Compound & Symmetry & Case & Method & Remark & Result & expt. \\
\hline
La$_3$Bi$_2$S & Immm, orthorhombic & - & SG4 & - & volume per atom 31 Å3/atom & - \\
Ta2ZrC3 & Immm & - & r2SCAN & - & ΔH$_f$ -0.9 eV/atom & - \\
WMo5 & Cmmm & - & HISS & doubtful: the k-mesh, or the interpolation on it, may be too coarse & average DOS within approximately ±0.2 eV of the Fermi level 0.388 states/eV per atom & - \\
TiSe2 & Fd-3m & - & PBEsol & - & G$_H$ 24.70 GPa; VRH Young's modulus 63.35 GPa; c$_{11}$ 72.86 GPa; c$_{12}$ 36.43 GPa; c$_{44}$ 30.28 GPa; Poisson's ratio from the Hill-averaged bulk and shear moduli 0.283 & - \\
geikielite (MgTiO3) & R-3 & - & HSE06 & - & calculated energy band gap 5.3 eV & band gap 3.7 eV (298 K) \\
ZrPd$_3$ & Pm$\bar{3}$m, cubic & - & revTPSS & - & average DOS within approximately ±0.2 eV of the Fermi level 0.436 states/eV per atom; average v$_F$ 2.509 10⁵ m/s & - \\
NiSn2 & Fm-3m & - & HISS & - & bulk modulus B 101 GPa & - \\
TiPt$_2$S$_3$Se$_3$ & Cm, monoclinic & - & r2SCAN+D3(BJ) & - & ΔH$_f$ -0.8 eV/atom & - \\
LaNi$_2$P$_2$ & I4/mmm, tetragonal & pressurized to 6 GPa & vdW-DF2 & without LO-TO splitting & top zone-centre optical mode 289 cm^-1 & - \\
Mg$_6$HgO$_7$ & R$\bar{3}$m, rhombohedral & - & HSE06 & - & calculated energy band gap 2.7 eV & - \\
RbLiZrF6 & P312 & - & r2SCAN+rVV10 & - & ΔH$_f$ -3.7 eV/atom & - \\
Zn$_5$Se$_2$Te$_3$ & R3m, rhombohedral & - & AM05 & - & calculated energy band gap 0.7 eV & - \\
SnGeSTe & R3m, rhombohedral & biaxially strained by +0.8% in the (0001) plane & r2SCAN & - & volume per atom 27 Å3/atom & - \\
SiCl$_3$ & R$\bar{3}$, rhombohedral & pressurized to 6 GPa & optPBE-vdW & - & volume per atom 22 Å3/atom & - \\
Re$_3$SnGe$_2$ & P6/mmm, hexagonal & cell parameters taken from Mn$_3$SnGe$_2$ & HSE12s & doubtful: it relaxed to a cell whose proportions differ from the given one's by over 8%; without LO-TO splitting & top zone-centre optical mode 187 cm^-1 & - \\
Ca$_2$O$_5$I & C2, monoclinic & - & PBEsol & - & ΔH$_f$ -1.8 eV/atom & - \\
MgZnCdSe$_3$ & P2$_1$, monoclinic & - & LDA & doubtful: it includes the strain energy of another functional's geometry & alloy formation enthalpy from the Cmc21 parent compounds MgZn$_2$Se$_3$ and MgCd$_2$Se$_3$ 0.459 meV/atom & - \\
HgMg$_2$SSe$_2$ & P3m1, trigonal & - & LDA & - & calculated energy band gap 0.6 eV & - \\
Sc6TaSbO2 & Fm-3m & - & r2SCAN & - & volume per atom 17 Å3/atom & - \\
barium metaniobate & C2/m, monoclinic & -0.8% strain applied along the [001] axis & HSE06 & - & calculated energy band gap 5.1 eV & unstrained BaNb2O6 (C2221): band gap 3.77 eV (powder, diffuse reflectance) \\
Pb$_6$CdSe$_7$ & I4/mmm, tetragonal & - & PBEsol & - & minimum optical phonon frequency ω$_{min}$ at the Γ point (imaginary modes negative) -46.18 cm^-1 & - \\
1T-niobium ditelluride & - & - & LDA & - & volume per atom 25 Å3/atom & NbTe2 (C2/m): volume 26.20 Å³/atom (diffraction) \\
Ge$_3$Pb$_5$ & R3m, rhombohedral & - & r2SCAN & without LO-TO splitting & top zone-centre optical mode 193 cm^-1 & - \\
CsCuAlF$_6$ & C2, monoclinic & - & v2-sregTM & - & magnetic moment per atom 0.1 μ_B/atom & - \\
Cs$_2$Be$_2$Br$_3$Cl$_3$ & P1, triclinic & - & r2SCAN & - & mean electronic dielectric constant ε$_∞$ 2.599; mean long-wavelength refractive index 1.612 & - \\
NbRuCu & I4mm, tetragonal & - & PET-MAD-S 1.6 (machine-learned potential) & - & bulk modulus B 189 GPa & - \\
barium trisulfide & P$\bar{4}$2$_1$m, tetragonal & (001) in-plane biaxial strain of +1.5%, no out-of-plane cell relaxation & PBEsol & - & E(ε) − E(0) 3.132 meV/atom; mean biaxial stress (tension positive) 1.436 GPa & - \\
MgCd$_2$BeSe$_4$ & Pm, monoclinic & - & r2SCAN & - & harmonic average of the effective mass of holes over crystal directions 0.436 m₀ & - \\
RuAg3 & P-6m2 & - & PBEsol & - & c$_{13}$ 93.30 GPa; c$_{33}$ 241.8 GPa; c$_{44}$ 34.96 GPa; Poisson's ratio from the Hill-averaged bulk and shear moduli 0.351; isotropic aggregate V$_P$ 4.476 km/s; transverse sound velocity v$_t$ of the polycrystalline aggregate 2.142 km/s & - \\
SrCaZn$_2$Cl$_8$ & I$\bar{4}$, tetragonal & - & r2SCAN & - & static dielectric constant ε$_0$ 9 & - \\
K$_3$Au$_3$P$_2$ & R$\bar{3}$m, rhombohedral & - & MACE-MPA-0 (machine-learned potential) & doubtful: it relaxed to a cell whose proportions differ from the given one's by over 8% & ΔH$_f$ -0.5 eV/atom & - \\
Ge$_2$Si$_3$ & P6$_3$/mmc, hexagonal & - & PBEsol & - & volume per atom 18 Å3/atom & - \\